Computed values

With MACE-MPA-0 (machine-learned potential), we obtain for Pb3GaPO7 (space group P63mc) a volume of 17 Å³/atom.
With PBE, we obtain for ordered Sc0.5In0.25Al0.25N (space group Cmmm) ([100] axis strained uniaxially by +2%) a volume of 11 Å³/atom.
With PBEsol, we obtain for Co3Cu4Pt (space group P3m1) (+2.4% biaxial strain in the (0001) plane) a volume of 12 Å³/atom.
With r2SCAN, we obtain for ordered InP0.2As0.4Sb0.4 (space group R3m) a volume of 31 Å³/atom.
Measurements on CaB6 (Pm-3m) find a volume of 10.17 Å³/atom (diffraction). Calculations on calcium boride (space group Pm-3m) with MACE-MPA-0 (machine-learned potential) yield a volume of 10 Å³/atom.
With PBEsol, we obtain for NiAg11Sn3Sb (space group Pm) (-1% biaxial strain in the (100) plane) a volume of 18 Å³/atom.
Experiment gives BiF3 (Fm-3m) a volume of 12.10 Å³/atom (295 K, diffraction). With PET-MAD-S 1.6+D3(BJ) (machine-learned potential), we obtain for BiF3 (space group P63/mmc) a volume of 13 Å³/atom.
With PBE, we obtain for Be15Cr6Cu8 (space group Fm-3m) a volume of 10 Å³/atom.